Simulation summary

GGA-PBEsol predicts that GeBiSbSe4 (I-4m2, tetragonal) (at p = 6 GPa) has a unit-cell parameter a of 5.561 Å, a unit-cell parameter c of 10.90 Å, a density of 7.087 g/cm^3, a mean nearest-neighbour distance of 2.713 Å, a min. Se–1NN distance of 2.621 Å and a maximum distance from Se to its first-shell neighbors of 2.842 Å.
r²SCAN predicts that calcite-type nickel(II) carbonate (remark: doubtful) has an electron effective mass of 4.55 m_0.
GGA-PBEsol predicts that NaLi2F3 (Immm, orthorhombic) (at p = 3 GPa) (remark: without LO-TO splitting) has an ω_max(Γ) of 455 cm⁻¹.
LDA gives C15b Laves phase MgCu4Sn (uniaxially strained by +1% along [110]) a calculated E_g of 0.00 eV.
GGA-PBE predicts that Ge3Si3N8 (C2, monoclinic) (+1.2% (010) biaxial strain) has a calculated E_g of 2.61 eV.
PET-MAD-S 1.6 (machine-learned potential) predicts that InGa3Al2N6 (Cm, monoclinic) has a formation energy of -0.86 eV atom⁻¹.
GGA-PBE gives cubic tungstic oxide a lowest zone-centre optic mode frequency (negative when imaginary) of -286.3 cm⁻¹.
HSE06@PBE gives MgZnAl4O8 (F-43m, cubic) (-0.75% (111) biaxial strain) a calculated smallest valence-to-conduction band gap at the same k-point of 6.452 eV.
GGA-PBE predicts that scheelite-type KO4I has a V/N of 18.9 A^3/atom. When it is measured, the volume is 17.49 Å³/atom (diffraction).
GGA-PBEsol predicts that MgZnFe2F10 (C2) (remark: not the ground state) has a V/N of 12.4 A^3/atom.
PET-OMat-S (machine-learned potential) gives MgCuSe2 (Pmn21, orthorhombic) a G_H of 6.75 GPa and a polycrystalline Young's modulus (Hill) of 19.41 GPa.
GGA-PBE predicts that SnSi2 (P3m1, trigonal) (remark: doubtful: the gap is so narrow that the bands may be crossed or inverted) has a calculated E_g of 0.03 eV.
r²SCAN+D3(BJ) predicts that SbSBr (antimony sulfobromide) (Pnma, orthorhombic) (+2.4% (100) biaxial strain) (remark: doubtful: the k-points may have missed a band edge, or a crossing of bands) has an electron effective mass of 0.43 m_0.
SevenNet-l3i5 (machine-learned potential) predicts that ScGa3N4 (Pm-3m, cubic) (+0.5% (110) biaxial strain) (remark: without LO-TO splitting) has an ω_max(Γ) of 543 cm⁻¹.
r²SCAN+D3(BJ) predicts that TiF2Cl2 (Cmmm) (+1% biaxial strain in the (010) plane, other dimensions held) (remark: doubtful) has an electron effective mass of 1.55 m_0.
GGA-PBE gives AuBi8Sb (C222, orthorhombic) a V/N of 32.4 A^3/atom.
LDA predicts that Hf5Nb3C8 (P4/mmm, tetragonal) (+1.5% (100) biaxial strain) has a mean density of states in a window of roughly ±0.4 eV centred on E_F of 0.254 states/eV per atom.
GGA-PBEsol gives BaMnO3 (barium manganite) (R3m, rhombohedral) (+3% (0001) biaxial strain) a V/N of 13.1 A^3/atom. Experimentally, unstrained BaMnO3 (P63/mmc) has a volume of 13.03 Å³/atom (diffraction).
LAK predicts that Si2GeC (Cm, monoclinic) has a mean density of states in a window of roughly ±0.2 eV centred on E_F of 0.064 states/eV per atom.
PBE+rVV10L predicts that ZrSiO4 (Pmc21) has a calculated E_g of 3.05 eV. In experiments on ZrSiO4 (body-centred tetragonal, I41/amd), the band gap is 6.5 eV (approximate).
r²SCAN predicts that Fe5PtNi4 (P4/mmm, tetragonal) ([100]–[001] shear strain: +5.4%) has a net spin moment of 1.75 μB per atom.
GW (G0W0 from PBE) gives SnPtS4 (P2/m) (+1% biaxial strain in the (001) plane) a calculated E_g of 1.58 eV.
GGA-PBEsol gives Sc2PbS4 (Pnma, orthorhombic) (+2.4% (001) biaxial strain) a maximum distance from S to its first-shell neighbors of 2.666 Å and a strain along the (001) plane normal of -1.977 %.
RPBE predicts that TaMoS4 (P-6m2, hexagonal) has a mean density of states in a window of roughly ±0.2 eV centred on E_F of 0.387 states/eV per atom.